{"formula": "hexagonal TiNbGe", "sg": "P-62m", "xc": "DFT-PBEsol", "lowest zone-center optical phonon frequency (negative if imaginary) [cm-1]": 121.1}
{"formula": "trigonal Ge2PtS2Te", "sg": "P3m1", "xc": "PET-OMAD-S (machine-learned potential)", "elastic constant C44 [GPa]": 30.18, "polycrystalline Poisson's ratio ν (Hill average)": 0.383, "longitudinal wave velocity of the polycrystalline aggregate [km s⁻¹]": 3.766, "transverse elastic wave velocity in the polycrystal [km s⁻¹]": 1.642, "Debye temperature (elastic) [K]": 205.8}
{"formula": "L12 PtPd3", "sg": "Pm-3m", "case": "-3% biaxial strain in the (001) plane, other dimensions held", "xc": "DFT (LDA)", "remark": "without LO-TO splitting", "maximum zone-center phonon frequency (no LO-TO splitting) [cm-1]": 272}
{"formula": "TiSiC2", "sg": "P3m1", "case": "at 3 GPa", "xc": "DFT-PBEsol", "volume [Å^3/atom]": 11.3}
{"formula": "BeZnS2", "sg": "I-42d", "xc": "SevenNet-l3i5 (machine-learned potential)", "incompressibility [GPa]": 77}
{"formula": "monoclinic BiAs2PS6", "sg": "Pm", "xc": "PET-MAD-S 1.6+D3(BJ) (machine-learned potential)", "volume [Å^3/atom]": 22.4}
{"formula": "Na6Al2As3P", "sg": "Cm", "xc": "DFT (r2SCAN)", "remark": "doubtful: two programs disagree under PBEsol", "harmonic average of the effective mass of holes over crystal directions [mₑ]": 1.537}
{"formula": "tetragonal Al4ZnIr5", "sg": "P4/mmm", "xc": "BEEF-vdW", "enthalpy of formation [eV per atom]": -0.84}
{"formula": "HgZnSn2Sb4", "sg": "I-4", "xc": "hybrid DFT (HSE06)", "enthalpy of formation [eV per atom]": -0.07}
{"formula": "orthorhombic Mo6Ta2TiZr", "sg": "Amm2", "xc": "DFT-PBEsol", "volume [Å^3/atom]": 16.3}
{"formula": "tetragonal Sc2CuLiSe4", "sg": "I-42m", "case": "+3.6% shear strain between [100] and [001]", "xc": "DFT-PBEsol", "low-frequency dielectric constant": 9.8}
{"formula": "VCo3Ga2", "sg": "P4/mmm", "xc": "SOGGA", "DOS near E_F (about ±0.2 eV) [states/eV per atom]": 0.743, "polycrystalline shear modulus in the Voigt-Reuss-Hill approximation [GPa]": 100.1, "Young's modulus (Voigt–Reuss–Hill average) [GPa]": 260.9, "elastic constant C11 [GPa]": 337.2, "elastic constant C12 [GPa]": 141.3, "elastic constant C13 [GPa]": 185.7}
{"formula": "orthorhombic Ga2PbTe4", "sg": "Cccm", "xc": "PET-OMat-S (machine-learned potential)", "volume [Å^3/atom]": 33.3}
{"formula": "orthorhombic Cu3Ag2Mo3", "sg": "Amm2", "xc": "PET-MAD-S 1.6 (machine-learned potential)", "remark": "without LO-TO splitting", "maximum zone-center phonon frequency (no LO-TO splitting) [cm-1]": 287}
{"formula": "rock-salt indium(III) phosphide", "case": "-2.25% uniaxial strain along [111]", "xc": "DFT (r2SCAN)", "length of lattice vector a [angstrom]": 5.481, "volumetric mass density [g/cm^3]": 5.886, "mean nearest-neighbour (NN) spacing [angstrom]": 2.740, "minimum first-shell coordination distance d_min of In [angstrom]": 2.740, "largest In–ligand distance in the first coordination shell [angstrom]": 2.740, "mean lateral strain ε_lat [%]": 0.707, "experiment": "unstrained InP (F-43m): density 4.787 g/cm³ (300 K)"}
{"formula": "rhombohedral MnCoO3", "sg": "R3", "xc": "DFT (r2SCAN)", "remark": "doubtful", "lowest zone-center optical phonon frequency (negative if imaginary) [cm-1]": 168.8}
{"formula": "tetragonal Ni2PdSc3", "sg": "P4/mmm", "xc": "vdW-DF3-opt2", "DOS near E_F (about ±0.2 eV) [states/eV per atom]": 0.615}
{"formula": "In3Al2P4Sb", "sg": "Imm2", "case": "-0.8% uniaxial strain along [100]", "xc": "SevenNet-0 (machine-learned potential)", "remark": "without LO-TO splitting", "maximum zone-center phonon frequency (no LO-TO splitting) [cm-1]": 373}
{"formula": "SrCdAg5", "sg": "I-4m2", "xc": "HSE12s", "remark": "doubtful", "DOS near E_F (about ±0.2 eV) [states/eV per atom]": 0.387}
{"formula": "tetragonal Ru2ZrSc", "sg": "P4/mmm", "xc": "OFR2", "DOS near E_F (about ±0.2 eV) [states/eV per atom]": 0.378, "Fermi velocity averaged over the Fermi surface [10⁵ m/s]": 6.880}
{"formula": "hexagonal Pt3Nb", "sg": "P63/mmc", "xc": "DFT (LDA)", "DOS near E_F (about ±0.4 eV) [states/eV per atom]": 0.615}
{"formula": "2H-tungsten disulphide", "case": "+1.5% biaxial strain in the (0001) plane", "xc": "MACE-MPA-0+D3(BJ) (machine-learned potential)", "strain energy [meV atom⁻¹]": 7.555, "average in-plane normal stress (+ tensile, − compressive) [GPa]": 4.344}
{"formula": "rhombohedral PbP2Te4", "sg": "R-3m", "case": "on the lattice of PbAs2Te4", "xc": "rVV10", "remark": "without LO-TO splitting", "maximum zone-center phonon frequency (no LO-TO splitting) [cm-1]": 225}
{"formula": "MgGaAlSeS2Te", "sg": "P1", "xc": "hybrid DFT (HSE06)", "maximum zone-centre vibrational frequency of the computational cell [cm-1]": 435.4, "ΔH_mix relative to MgGaAlSe3Te (P1) and MgGaAlS3Te (P1) [meV atom⁻¹]": 2.244}
{"formula": "triclinic Co4Sb3AsS4", "sg": "P1", "xc": "DFT-PBEsol", "enthalpy of formation [eV per atom]": -0.47}
{"formula": "trigonal SnNb3S7Se", "sg": "P3m1", "xc": "DFT (LDA)", "volume [Å^3/atom]": 19.3}
{"formula": "monoclinic Bi2PbIn2", "sg": "C2/m", "xc": "hybrid DFT (HSE06)", "remark": "doubtful", "DOS near E_F (about ±0.2 eV) [states/eV per atom]": 0.340}
{"formula": "trigonal TaHfN2", "sg": "P-3m1", "xc": "LDA+SOC", "DOS near E_F (about ±0.2 eV) [states/eV per atom]": 0.423, "Fermi velocity averaged over the Fermi surface [10⁵ m/s]": 4.736}
{"formula": "rhombohedral LuNaTe2", "sg": "R-3m", "xc": "DFT (r2SCAN)", "mean phonon thermal conductivity κ_ph at a temperature of 300 K [W/mK]": 2.104, "κ_L perpendicular to c at 300 K [W/mK]": 2.623, "κ_L,c(300 K) [W/mK]": 1.066, "direction-averaged lattice contribution to the thermal conductivity at 300 K with every element isotopically pure [W/mK]": 2.127}
{"formula": "orthorhombic Cs2SiP2", "sg": "Ibam", "xc": "DFT-PBEsol", "volume [Å^3/atom]": 32.0, "experiment": "volume 32.66 Å³/atom (diffraction)"}
{"formula": "Rb2BaThSe4", "sg": "P2/m", "xc": "DFT (r2SCAN)", "low-frequency dielectric constant": 11.5}
{"formula": "tetragonal AlNaS2", "sg": "I-4m2", "xc": "MACE-MPA-0 (machine-learned potential)", "enthalpy of formation [eV per atom]": -1.15}